DFT results

- tetragonal lead titanate: r²SCAN mean atomic volume 13.2 Å^3/atom; vs lab value: volume = 12.63 Å³/atom (diffraction)
- InAl₄P₄Sb [No. 160]: HSE06 theoretical smallest direct gap 1.452 eV
- BaCd₄La [No. 216]: HSE06 (remark: without LO-TO splitting) highest Γ-point phonon frequency 136 cm-1
- lithium gallium selenide [No. 115]: PET-MAD-S 1.6+D3(BJ) (machine-learned potential) (remark: without LO-TO splitting) highest Γ-point phonon frequency 383 cm-1
- ScAl₂N₃ [No. 44]: PET-OMat-S (machine-learned potential) VRH shear modulus G 76.97 GPa, E_Hill 200.3 GPa, polycrystalline Poisson's ratio ν (Hill average) 0.301, longitudinal sound speed in the polycrystalline material 9.076 km/s, isotropic aggregate V_S 4.843 km/s, Debye temperature (elastic) 705.8 K
- YNi₃Zn₂ [No. 191], at the lattice parameters of YNi₃Cu₂: LDA net spin moment 0.00 μ_B/atom
- ScGeO [No. 129]: PBEsol formation energy from the elements -2.00 eV/atom
- LiLu₂NbO₆ [No. 146]: r²SCAN (remark: without LO-TO splitting) highest Γ-point phonon frequency 725 cm-1